Simulation summary

formula  symmetry  system  functional  remark  result  lab value
NbCoPb  F-43m  (110) surface, 6.3 Å film  DFT-PBEsol  -  average nearest-neighbour interatomic distance 2.506 Å; slab thickness between the outermost nuclei 4.804 Å; smallest interatomic separation 2.377 Å  -
HfZr2TiO8  #82  -  HSEsol  -  computed largest spacing between adjacent energy levels near the Fermi level 5.027 eV; computed HOMO-LUMO energy gap ΔEHL 5.027 eV  -
CdHg2STe2  #156  (11-20) face, 9.1 Å film  DFT-HSE06  -  electron affinity (EA) 4.16 eV  -
Cs2Rb2Cl3Br  #25  Li_i^×, under +0.8% of biaxial strain in the (100) plane ({110} on the underlying tetragonal axes), 32-atom cell  DFT-PBE  -  max. displacement of host atoms 1.091 Å  -
LiCuCl2  #156  (11-20) face, 7.8 Å film  DFT-PBE  -  average nearest-neighbour interatomic distance 2.283 Å; slab thickness between the outermost nuclei 6.240 Å; smallest interatomic separation 2.259 Å  -
MnVN2  #166  (11-20) face, 5.8 Å film  DFT-PBE  -  net magnetization 0.64 μ_B/atom  -
CrTiZrN3  #44  (010) face, 4.4 Å film  DFT-PBE  -  WF 3.17 eV  -
ScInAl2O6  P-3m1  (10-10) surface, 8.4 Å film  DFT-PBEsol  -  computed direct band gap 2.039 eV  -
Ge2SSe  P21/m  sheet, 3 layers  DFT (LDA)  -  computed Eg 1.07 eV  bulk Ge2SSe (alloy, Pnma): band gap 1.38 eV (polarised absorption and photoreflectance)
FeSbO4  #65  V_Sb^×, 24-atom cell, from the pure elements  rVV10  doubtful: it includes the strain energy of another functional's geometry  formation energy 5.57 eV  -
Cd3HgZnSe5  #1  Br_Se (site 4 of 6), 1 in 20  DFT-r2SCAN  -  unit-cell edge length a 7.439 Å; b-axis length 7.437 Å; lattice constant c 11.38 Å; mean distance between the dopant and its 4 nearest neighbours 2.918 Å; change in average atomic volume 1.722 %  -
high quartz (SiO2)  -  -  WC  doubtful: it includes the strain energy of another functional's geometry  formation energy -2.76 eV/atom  SiO2 (alpha, P3121): formation enthalpy -910.94 kJ/mol (298 K)
ScSbSe2Te  #160  free-standing 2D crystal, 1 layer  DFT-r2SCAN  -  computed Eg 1.45 eV  -
MnP-type PtGe  -  (100) face, 5.7 Å film  DFT-PBE  -  D(E) averaged from about 0.2 eV below to about 0.2 eV above EF 0.602 states/eV per atom  -
ordered Sn0.25Si0.75  #51  (100) face, 6.0 Å film, hydrogen-capped  DFT (LDA)  -  computed Eg 0.95 eV  -
SnO2  -  P substituting for O in a sheet, 7.14% P  DFT-r2SCAN  -  thickness between the outermost atoms 2.772 Å; mean distance between the dopant and its 3 nearest neighbours 2.529 Å; relative change in area per atom 2.891 %  -
NaPdPSe4  #69  P_Pd^×, 28-atom cell  DFT-PBEsol  doubtful: the moment doesn't fit the electron count, so bands are partly filled on this k-mesh  net spin magnetization integrated over the cell 0.778 μ_B; largest atomic spin magnetic moment 0.155 μ_B  -
double perovskite La2CoRuO6  -  (010) face, 8.6 Å film  PW91  -  D(E) averaged from about 0.2 eV below to about 0.2 eV above EF 0.573 states/eV per atom; spin polarization near the Fermi level -94.58 %; largest atomic spin magnetic moment 2.518 μ_B  -
Pt  -  (001) face, 9.9 Å film  MEAM (force field)  -  surface energy per unit area 2.27 J m-2  Pt (Fm-3m): mean surface energy 2.49 J/m² (by extrapolating the liquid's surface tension to 0 K)
InTaP2Br2  -  sheet  DFT-PBE  -  valence band maximum below the vacuum level 5.79 eV  -
Zr10SiAsSb6  #162  -  DFT-PBE  -  D(E) averaged from about 0.4 eV below to about 0.4 eV above EF 0.487 states/eV per atom  -
AlSb  -  -  PBE0  -  computed Eg 2.38 eV  band gap 1.63 eV (300 K)
Cs2FI  #166  -  DFT-PBE  -  computed Eg 3.58 eV  -
W2Mo2S5Se3  #156  Sb_Se (site 2 of 3), 16.7% Sb  vdW-DF-C09  -  computed HOMO-LUMO energy gap ΔEHL 0.000 eV  -